Calculated properties

PBE predicts that WMoN2 in P3m1 (+1.2% biaxial strain in the (0001) plane) has a cell length a of 2.970 Å, a c-axis lattice parameter of 18.89 Å, a mass density of 10.62 g/cm3, a mean distance to the closest neighbouring atom of 1.989 Å, a shortest Mo–neighbor distance in the first coordination shell of 1.978 Å and a distance from molybdenum to the furthest atom in its first coordination sphere of 2.065 Å. PBEsol gives Fe6SnGe2Si3 in P3m1 (+2.4% uniaxial strain along [0001]) a cell length a of 4.959 Å, a c-axis lattice parameter of 7.738 Å, a mass density of 6.886 g/cm3, a mean distance to the closest neighbouring atom of 2.404 Å, a shortest Fe–neighbor distance in the first coordination shell of 2.376 Å and a distance from iron to the furthest atom in its first coordination sphere of 2.497 Å. r²SCAN predicts that InAlPSb in Pmm2 (-1.5% biaxial strain in the (010) plane) has a cell length a of 4.149 Å, a b of 4.329 Å, a c-axis lattice parameter of 5.949 Å, a mass density of 4.577 g/cm3, a mean distance to the closest neighbouring atom of 2.512 Å and a shortest In–neighbor distance in the first coordination shell of 2.585 Å. In the lab, WO3 (P4/nmm) shows a = 5.25, c = 3.915 Å (α (tetragonal), phase stable 720 to 900 C). In the lab, WO3 (P21/c) shows a density of 7.16 g/cm³. PBEsol gives tetragonal tungstic oxide in P4/nmm a cell length a of 5.337 Å, a c-axis lattice parameter of 3.914 Å, a mass density of 6.906 g/cm3, a mean distance to the closest neighbouring atom of 1.837 Å, a shortest O–neighbor distance in the first coordination shell of 1.772 Å and a distance from oxygen to the furthest atom in its first coordination sphere of 1.901 Å. Experiment gives unstrained AlSb (cubic, F-43m) a density of 4.26 g/cm³ (298 K). PBE gives AlSb in Pmmn (-1.6% biaxial strain in the (100) plane) a cell length a of 4.110 Å, a b of 5.593 Å, a c-axis lattice parameter of 4.070 Å, a mass density of 5.280 g/cm3, a mean distance to the closest neighbouring atom of 2.844 Å and a shortest Al–neighbor distance in the first coordination shell of 2.844 Å. As measured, HgTe (F-43m) has a = 6.46 Å (sphalerite, 298 K) and a density of 8.04 g/cm³ (coloradoite). PBE predicts that mercuric telluride (HgTe) in F-43m has a cell length a of 6.656 Å, a mass density of 7.392 g/cm3, a mean distance to the closest neighbouring atom of 2.882 Å, a shortest Te–neighbor distance in the first coordination shell of 2.882 Å and a distance from tellurium to the furthest atom in its first coordination sphere of 2.882 Å. r²SCAN gives Sn2Ge3Si3 in Cm a cell length a of 13.68 Å, a b of 4.076 Å, a c-axis lattice parameter of 7.141 Å, a mass density of 4.572 g/cm3, a mean distance to the closest neighbouring atom of 2.472 Å and an interaxial angle β in the conventional cell of 100.0 °. PBE predicts that TiSiC2 in P63mc (-1.6% biaxial strain in the (11-20) plane) has a cell length a of 3.163 Å, a c-axis lattice parameter of 10.55 Å, a mass density of 3.583 g/cm3, a mean distance to the closest neighbouring atom of 1.919 Å, a shortest Si–neighbor distance in the first coordination shell of 1.891 Å and a distance from silicon to the furthest atom in its first coordination sphere of 1.929 Å. PBE gives Hg7Se2Te5 in R3m a cell length a of 4.634 Å, a c-axis lattice parameter of 79.32 Å, a mass density of 7.429 g/cm3 and a mean distance to the closest neighbouring atom of 2.808 Å. PBE gives In3P2As in P3m1 a cell length a of 4.266 Å, a c-axis lattice parameter of 10.46 Å, a mass density of 4.849 g/cm3 and a mean distance to the closest neighbouring atom of 2.596 Å. rev-vdW-DF2 predicts that Si2CGe in P-6m2 has a cell length a of 3.626 Å, a c-axis lattice parameter of 7.411 Å, a mass density of 2.771 g/cm3, a mean distance to the closest neighbouring atom of 2.093 Å, a shortest Ge–neighbor distance in the first coordination shell of 2.093 Å and a distance from germanium to the furthest atom in its first coordination sphere of 2.093 Å. In the lab, unstrained Sr2Ti2Sb2OF2 (I4/mmm) shows a = 4.109 Å. PBE gives Sr2Ti2Sb2OF2 in I4/mmm (+1.5% biaxial strain in the (001) plane) a cell length a of 4.173 Å, a c-axis lattice parameter of 20.94 Å, a mass density of 5.176 g/cm3, a mean distance to the closest neighbouring atom of 2.454 Å, a shortest F–neighbor distance in the first coordination shell of 2.509 Å and a distance from fluorine to the furthest atom in its first coordination sphere of 2.509 Å. PBEsol predicts that IrCoNi2Si4 in Pm has a cell length a of 5.197 Å, a b of 3.263 Å, a c-axis lattice parameter of 5.854 Å, a mass density of 8.043 g/cm3, a mean distance to the closest neighbouring atom of 2.294 Å and an interaxial angle β in the conventional cell of 90.06 °. PBEsol gives Ge3Si3N8 in R3 a cell length a of 9.376 Å, a c-axis lattice parameter of 5.757 Å, a mass density of 4.707 g/cm3 and a mean distance to the closest neighbouring atom of 1.765 Å. PBEsol predicts that Li2SbNbO6 in R-3 has a cell length a of 5.150 Å, a c-axis lattice parameter of 13.74 Å, a mass density of 5.125 g/cm3, a mean distance to the closest neighbouring atom of 1.972 Å, a shortest Li–neighbor distance in the first coordination shell of 1.969 Å and a distance from lithium to the furthest atom in its first coordination sphere of 1.969 Å. PBE gives HfSi2O6 in C222 (at 4 GPa) a cell length a of 5.176 Å, a b of 9.758 Å, a c-axis lattice parameter of 5.994 Å, a mass density of 3.627 g/cm3, a mean distance to the closest neighbouring atom of 1.659 Å and an average nearest-neighbor distance at the 4-coordinate Hf site of 1.939 Å. r²SCAN predicts that Hf3TaTi2N6 in C2/m (-1.5% biaxial strain in the (001) plane) has a cell length a of 9.723 Å, a b of 4.356 Å, a c-axis lattice parameter of 6.309 Å, a mass density of 11.74 g/cm3, a mean distance to the closest neighbouring atom of 2.171 Å and a shortest Hf–neighbor distance in the first coordination shell of 2.178 Å. Experimentally, unstrained GdOBr (P4/nmm) has a = 3.895, c = 8.116 Å. PBE+D3(BJ) gives gadolinium oxybromide (GdOBr) in P4/nmm (-2% biaxial strain in the (001) plane) a cell length a of 3.814 Å, a c-axis lattice parameter of 8.251 Å, a mass density of 7.003 g/cm3, a mean distance to the closest neighbouring atom of 2.551 Å, a shortest Br–neighbor distance in the first coordination shell of 3.147 Å and a distance from bromine to the furthest atom in its first coordination sphere of 4.232 Å. PBEsol predicts that PbSnCdSe3 in I4mm (at 4 GPa) has a cell length a of 4.117 Å, a c-axis lattice parameter of 17.23 Å, a mass density of 7.679 g/cm3, a mean distance to the closest neighbouring atom of 2.774 Å, a shortest Cd–neighbor distance in the first coordination shell of 2.724 Å and a distance from cadmium to the furthest atom in its first coordination sphere of 2.912 Å. PBE gives Sn2GeSi in P3m1 a cell length a of 4.325 Å, a c-axis lattice parameter of 7.115 Å, a mass density of 4.871 g/cm3, a mean distance to the closest neighbouring atom of 2.646 Å, a shortest Ge–neighbor distance in the first coordination shell of 2.664 Å and a distance from germanium to the furthest atom in its first coordination sphere of 2.689 Å. As measured, unstrained BN (wurtzite, P63mc) has a = 2.55 Å (300 K) and a density of 3.49 g/cm³ (calculated from X-ray data). PBEsol gives w-BN in P63mc (-1.5% biaxial strain in the (0001) plane) a cell length a of 2.504 Å, a c-axis lattice parameter of 4.212 Å, a mass density of 3.604 g/cm3, a mean distance to the closest neighbouring atom of 1.540 Å, a shortest N–neighbor distance in the first coordination shell of 1.540 Å and a distance from nitrogen to the furthest atom in its first coordination sphere of 1.574 Å. PBE+U predicts that Pt2HgV2O8 in Fddd has a cell length a of 7.229 Å, a b of 12.39 Å and a c-axis lattice parameter of 16.83 Å. PBE predicts that Ba2Sn2Se3Te3 in P-6m2 (at 2 GPa) has a cell length a of 7.282 Å, a c-axis lattice parameter of 6.913 Å, a mass density of 5.920 g/cm3 and a mean distance to the closest neighbouring atom of 2.999 Å. PBEsol gives Co3Al2GeO8 in Imm2 (-1.5% uniaxial strain along [100]) a cell length a of 5.482 Å, a b of 5.809 Å, a c-axis lattice parameter of 8.361 Å, a mass density of 5.381 g/cm3, a mean distance to the closest neighbouring atom of 1.865 Å and a shortest Ge–neighbor distance in the first coordination shell of 1.822 Å. PBE predicts that Ga6P5As in R3 has a cell length a of 6.768 Å, a c-axis lattice parameter of 19.32 Å, a mass density of 4.214 g/cm3 and a mean distance to the closest neighbouring atom of 2.389 Å. PBEsol gives Ge5S2Se3 in Immm a cell length a of 3.864 Å, a b of 5.474 Å, a c-axis lattice parameter of 19.33 Å, a mass density of 5.396 g/cm3, a mean distance to the closest neighbouring atom of 2.711 Å and a shortest S–neighbor distance in the first coordination shell of 2.676 Å. When Al2O3 (C2/m) is measured, a = 11.854, b = 2.904, c = 5.622 Å (neutron powder diffraction, on the paper's own axes). When unstrained Al2O3 (θ, C2/m) is measured, the density is 3600 kg/m³ (approximate value). PBEsol gives theta-aluminium oxide (+3% biaxial strain in the (001) plane) a cell length a of 12.16 Å, a b of 3.009 Å, a c-axis lattice parameter of 5.567 Å, a mass density of 3.433 g/cm3, a mean distance to the closest neighbouring atom of 1.806 Å and a shortest O–neighbor distance in the first coordination shell of 1.764 Å. PBE predicts that Cd3F2Br4 in I4/mmm (at 1.5 GPa) has a cell length a of 7.947 Å, a c-axis lattice parameter of 8.547 Å, a mass density of 4.275 g/cm3, a mean distance to the closest neighbouring atom of 2.440 Å, a distance from cadmium to the furthest atom in its first coordination sphere of 2.683 Å and a ΔV/V_0 of -5.014 %. PBEsol predicts that Hf2ZrTiO8 in Pm (-1.2% uniaxial strain along [001]) has a cell length a of 5.731 Å, a b of 3.399 Å, a c-axis lattice parameter of 7.194 Å, a mass density of 7.854 g/cm3, a mean distance to the closest neighbouring atom of 2.016 Å and a shortest Zr–neighbor distance in the first coordination shell of 2.023 Å. PBEsol gives KNaTaNbO6 in Pmmm (-1.6% biaxial strain in the (100) plane) a cell length a of 3.989 Å, a b of 5.520 Å, a c-axis lattice parameter of 5.522 Å, a mass density of 5.899 g/cm3, a mean distance to the closest neighbouring atom of 2.121 Å and a shortest Ta–neighbor distance in the first coordination shell of 1.955 Å. PBEsol gives GaAl2PAs2 in P3m1 a cell length a of 3.961 Å, a c-axis lattice parameter of 9.706 Å, a mass density of 3.833 g/cm3, a mean distance to the closest neighbouring atom of 2.407 Å, a shortest P–neighbor distance in the first coordination shell of 2.363 Å and a distance from phosphorus to the furthest atom in its first coordination sphere of 2.402 Å. PBE predicts that LiVC2O6 in R32 has a cell length a of 4.645 Å, a c-axis lattice parameter of 16.17 Å, a mass density of 2.933 g/cm3 and a mean distance to the closest neighbouring atom of 1.470 Å.